DFT results

Calculations on perovskite magnesium metagermanate with MACE-MPA-0+D3(BJ) (machine-learned potential) yield a lowest optical phonon at the zone centre (negative if imaginary) of -38.26 cm⁻¹.

With rev-vdW-DF2, we obtain for SnTaVS₆ (space group No. 163) a formation energy of -0.83 eV/atom.

With DFT (PBEsol), we obtain for CrCo₂PdN (space group No. 123) (+1.6% uniaxial strain parallel to [001]) a calculated band gap of 0.00 eV.

With hybrid DFT (HSE06), we obtain for CoTeCl (space group No. 11) a calculated band gap of 1.54 eV.

With hybrid DFT (HSE06), we obtain for Mg₃Zn₃S₄Se₂ (space group No. 156) ([11̄00] axis strained by +2%, remaining dimensions unchanged) a calculated band gap of 2.96 eV.

With hybrid DFT (HSE06), we obtain for Y₃Ir₂AgIn₃ (space group No. 189) (under 2 GPa) a calculated band gap of 0.00 eV.

Calculations on NaUO₄ (space group No. 166) with DFT-LDA yield a lowest optical phonon at the zone centre (negative if imaginary) of 131.1 cm⁻¹.

As measured, unstrained Ca2SnO4 (Pbam) has a volume of 13.02 Å³/atom (diffraction). With DFT (r2SCAN), we obtain for Ca₂SnO₄ (dicalcium stannate) (space group No. 55) (-1.5% biaxial strain parallel to (001)) a volume of 12.9 Å³/atom.